Compound	Symmetry	System	Theory	Remark	Result	experimental value
fluorite-type SrCl2	-	(111) surface plane, thickness t = 8.0 Å	PW91	doubtful: it includes the strain energy of another functional's geometry	surface energy 0.13 J/m2	-
Zn2Mg2SSe3	P3m1, No. 156	phosphorus incorporated on the sulfur sublattice (PS), 1 out of 4	HSE03	-	computed widest gap near the Fermi level 2.293 eV; computed gap between filled and empty levels 0.000 eV; net spin moment of the cell 1 μB; largest spin moment on one atom 0.279 μB	-
tetragonal NaNbO3	P4/mbm	-	PBE0@PBE	-	computed band gap 4.24 eV	NaNbO3 (Pbcm): band gap = 3.78 eV (295 K, spectroscopic ellipsometry)
diaspore (HAlO2)	Pnma, No. 62	(010) surface plane, thickness t = 7.1 Å	HSE06@PBE	-	computed band gap 5.69 eV	-
AlSc3Y2N6	C2/m, No. 12	(010) surface plane, thickness t = 9.7 Å	r2SCAN	-	ionization potential 2.84 eV	-
Y2ScInN4	I-4m2	neutral Y-on-Sc antisite, 32-atom cell	PBE0	-	computed widest gap near the Fermi level 2.517 eV; computed gap between filled and empty levels 2.517 eV	-
W2MoReS8	-	sheet	PBEsol	doubtful	density of states within about 0.4 eV of the Fermi level 0.365 states/eV per atom	-
ordered Hf0.5Ti0.5N	P4/mmm, No. 123	(110) surface plane, thickness t = 6.5 Å	LDA	-	density of states within about 0.2 eV of the Fermi level 0.436 states/eV per atom	-
CoCu	C2/m	(100) surface, 4.1 Å film	PBE	-	magnetic moment 0.90 μB/atom	-
Sb4S3Se3	P21/m	-	PBE+D3(BJ)	-	formation energy -0.32 eV/atom	-
Sc6MgCdC2	Fm-3m	-	PBE	doubtful	density of states within about 0.4 eV of the Fermi level 0.944 states/eV per atom	-
Al3NiCoRu	P3m1, No. 156	-	LDA	doubtful: it includes the strain energy of another functional's geometry	formation energy -0.65 eV/atom	-
SnSi3CGe3	R3m	neutral Ge vacancy (site 3 of 3), 32-atom cell, from the pure elements	optB88-vdW	doubtful: it includes the strain energy of another functional's geometry	formation energy 2.60 eV	-
Hf5ZrN6	C2/m	(100) surface, 13.5 Å film	rev-vdW-DF2	-	work function 2.60 eV	-
ordered Sn0.5Ge0.5Se2	C2/m, No. 12	nanosheet, 3L	LDA	-	ionization potential 5.93 eV	-
W3Ta	R-3m, No. 166	(0001) surface plane, thickness t = 3.7 Å	PBE	-	surface energy 3.30 J/m2	-
ordered Zr0.4Ti0.6N	C2/m, No. 12	(100) surface plane, thickness t = 18.0 Å	PBE	-	density of states within about 0.2 eV of the Fermi level 0.445 states/eV per atom	-
NbW	Cmmm	(010) surface, 4.6 Å film	BLYP	-	density of states within about 0.2 eV of the Fermi level 1.225 states/eV per atom	-
RuTiO4	Cmmm, No. 65	(100) surface plane, thickness t = 6.4 Å	PET-OMat-S (machine-learned potential)	-	surface energy 0.78 J/m2	-
CuAgS	Cmcm, No. 63	(010) surface plane, thickness t = 6.7 Å	PET-MAD-S 1.6 (machine-learned potential)	-	surface energy 0.42 J/m2	-
SnSi5	Imm2	(010) surface, 5.9 Å film, hydrogen-capped	PBEsol	-	electron affinity 3.29 eV	-
Mo2W2NbTa	Amm2, No. 38	-	SevenNet-l3i5 (machine-learned potential)	-	formation energy -0.11 eV/atom	-
AlGa2In3N6	P3m1, No. 156	cadmium incorporated on the indium sublattice (CdIn) (site 3 of 3), 1 out of 9	PBE+D2	-	computed widest gap near the Fermi level 0.340 eV; computed gap between filled and empty levels 0.000 eV	-
CdAgLi2	F-43m, No. 216	(110) surface plane, thickness t = 6.9 Å	PBEsol	-	work function 3.68 eV	-